Computed values

According to r2SCAN+rVV10, Cs2Rb3AgSb2 (space group No. 166) has an average volume per atom of 41.7 Å³/atom.
According to PBEsol, Na3AlH6 (space group No. 148) has an average volume per atom of 11.3 Å³/atom. Experiment gives Na3AlH6 (P21/c) a volume of 11.48 Å³/atom (diffraction).
According to r2SCAN, LiMo2B6 (space group No. 191) has an average volume per atom of 8.4 Å³/atom.
According to HSE06, RbHgGeF6 (space group No. 12) has an average volume per atom of 20.7 Å³/atom.
At the vdW-DF3-opt2 level, Zr2H2O3 (space group No. 166) shows an average volume per atom of 10.9 Å³/atom.
According to r2SCAN+D4, Li4AlH3O2 (space group R-3m) has an average volume per atom of 7.9 Å³/atom.
According to r2SCAN, Ho6BiSbO6 (space group No. 8) has an average volume per atom of 18.2 Å³/atom.
According to r2SCAN, Ti14OsSb (space group No. 221) has an average volume per atom of 17.3 Å³/atom.
At the r2SCAN level, MnPtGe (space group P-62m) shows an average volume per atom of 15.6 Å³/atom.
According to HSE06, Mg2TiSiO6 (space group No. 148) has an average volume per atom of 9.5 Å³/atom.
According to r2SCAN, YPd2As2 (space group No. 139) has an average volume per atom of 18.5 Å³/atom.
At the r2SCAN+rVV10 level, Ga2AlO2 (space group No. 164) shows an average volume per atom of 12.1 Å³/atom.
According to r2SCAN+rVV10, Mg3Ga4Se4S5 (space group No. 164) has an average volume per atom of 21.8 Å³/atom.
According to r2SCAN, ordered K0.5Li1.5Hg (space group No. 191) has an average volume per atom of 24.4 Å³/atom.
At the r2SCAN+D4 level, CdIBr (space group No. 156) shows an average volume per atom of 32.9 Å³/atom.
At the r2SCAN level, NiAlSi2P4 (space group I-42m) shows an average volume per atom of 17.9 Å³/atom.
At the r2SCAN level, LiPdGaGe (space group Pbam) shows an average volume per atom of 15.8 Å³/atom.
At the vdW-DF-cx level, LaN (space group P4/nmm) shows an average volume per atom of 18.2 Å³/atom. Measurements on LaN (Fm-3m) find a volume of 18.30 Å³/atom (diffraction).
According to r2SCAN, YInSb2O8 (space group No. 3) has an average volume per atom of 12.5 Å³/atom.
At the r2SCAN level, BaTeS3 (space group No. 161) shows an average volume per atom of 30.7 Å³/atom.
At the HSE06 level, ZnPtUO6 (space group No. 149) shows an average volume per atom of 12.1 Å³/atom.
At the r2SCAN level, LuHg2 (space group I4/mmm) shows an average volume per atom of 23.1 Å³/atom.
At the rev-vdW-DF2 level, Sr2CdCl4F2 (space group No. 115) shows an average volume per atom of 22.5 Å³/atom.
At the r2SCAN+rVV10 level, perovskite BaSnO3 shows an average volume per atom of 14.0 Å³/atom. In the lab, BaSnO3 (Pm-3m) shows a volume of 13.87 Å³/atom (diffraction).